{"compound": "Gd2ZnTe4", "space_group": "Fd-3m", "method": "DFT (r2SCAN)", "V/N [Å^3/atom]": 34.1}
{"compound": "Li4PrZnSb3", "space_group": "R3m", "method": "r2SCAN+rVV10", "V/N [Å^3/atom]": 22.6}
{"compound": "Cu2(PO4)F", "space_group": "Fddd", "method": "r2SCANh", "V/N [Å^3/atom]": 11.1, "experimental value": "Cu2(PO4)F (C2/c): volume 10.70 Å³/atom (diffraction)"}
{"compound": "LuIr2Al", "space_group": "Fm-3m", "system": "ISPIN = 1", "method": "DFT (r2SCAN)", "V/N [Å^3/atom]": 16.0}
{"compound": "RbCu2TaSe4", "space_group": "Ama2", "method": "r2SCAN+rVV10", "V/N [Å^3/atom]": 26.0, "experimental value": "volume 26.66 Å³/atom (diffraction)"}
{"compound": "YRh3", "space_group": "P63/mmc", "method": "DFT (r2SCAN)", "V/N [Å^3/atom]": 17.1}
{"compound": "double perovskite Ba2CdWO6", "method": "DFT (r2SCAN)", "V/N [Å^3/atom]": 14.6}
{"compound": "Ca4Ta2O9", "space_group": "P-3c1", "method": "DFT (r2SCAN)", "V/N [Å^3/atom]": 13.4}
{"compound": "CdZnS2", "space_group": "I-42d", "method": "HSEsol", "V/N [Å^3/atom]": 21.8}
{"compound": "RbMoI4", "space_group": "P21/m", "method": "r2SCAN+rVV10", "V/N [Å^3/atom]": 43.5}
{"compound": "Na3Mg2SbO6", "space_group": "C2/m", "method": "DFT (r2SCAN)", "V/N [Å^3/atom]": 11.0}
{"compound": "BaN2", "space_group": "C2/c", "method": "r2SCAN+rVV10", "V/N [Å^3/atom]": 18.1, "experimental value": "volume 18.39 Å³/atom (295 K, diffraction)"}
{"compound": "CdSb4Te7", "space_group": "P-3m1", "method": "optB86b-vdW", "V/N [Å^3/atom]": 31.8}
{"compound": "Pb3Bi2Si3O12", "space_group": "P21", "method": "DFT (r2SCAN)", "V/N [Å^3/atom]": 15.0}
{"compound": "Li2BeH4", "space_group": "P21/c", "method": "DFT (r2SCAN)", "V/N [Å^3/atom]": 8.4, "experimental value": "volume 8.76 Å³/atom (293 K, diffraction)"}
{"compound": "Tl2AuTaSe4", "space_group": "C2", "method": "vdW-DF-cx", "V/N [Å^3/atom]": 27.6}
{"compound": "K3As2F9", "space_group": "R32", "method": "r2SCAN+rVV10", "V/N [Å^3/atom]": 18.6}
{"compound": "LiCrPO4", "space_group": "Pnma", "method": "r2SCAN+U", "V/N [Å^3/atom]": 10.6}
{"compound": "Rb2NiCl6", "space_group": "P63mc", "method": "r2SCAN+rVV10", "V/N [Å^3/atom]": 24.9}
{"compound": "BaH2", "space_group": "P42/mnm", "method": "DFT (r2SCAN)", "V/N [Å^3/atom]": 25.2, "experimental value": "BaH2 (Pnma): volume 18.54 Å³/atom (diffraction)"}
{"compound": "KCuFeS2", "space_group": "Cm", "method": "DFT (r2SCAN)", "V/N [Å^3/atom]": 19.4}
{"compound": "Ga2SnCl8", "space_group": "C2/m", "method": "optB86b-vdW", "V/N [Å^3/atom]": 28.5}
{"compound": "Li5V2Si2O10", "space_group": "Pmm2", "method": "r2SCAN+U", "V/N [Å^3/atom]": 10.0}
{"compound": "CuZn2GaTe4", "space_group": "I-42m", "method": "DFT-PBEsol", "V/N [Å^3/atom]": 27.3}
{"compound": "K3BiO4", "space_group": "I-42m", "method": "DFT-PBE", "V/N [Å^3/atom]": 23.9, "experimental value": "K3BiO4 (P-1): volume 18.71 Å³/atom (diffraction)"}
{"compound": "LiTl3Br6", "space_group": "Fm-3m", "method": "r2SCAN+rVV10", "V/N [Å^3/atom]": 30.4}
{"compound": "PbHgF4", "space_group": "Pmc21", "method": "optB86b-vdW", "V/N [Å^3/atom]": 14.6}
{"compound": "Hf2RuAl3", "space_group": "R-3m", "method": "DFT-PBE", "V/N [Å^3/atom]": 16.9}
{"compound": "LiSbS2", "space_group": "C2/c", "method": "hybrid DFT (HSE06)", "V/N [Å^3/atom]": 21.5}
{"compound": "LiLuO2", "space_group": "I41/amd", "method": "DFT-PBE", "V/N [Å^3/atom]": 12.2}
{"compound": "MnCrSbO6", "space_group": "P42nm", "method": "DFT (r2SCAN)", "V/N [Å^3/atom]": 10.2}
{"compound": "YRuCdH6", "space_group": "R3m", "method": "DFT (r2SCAN)", "V/N [Å^3/atom]": 9.6}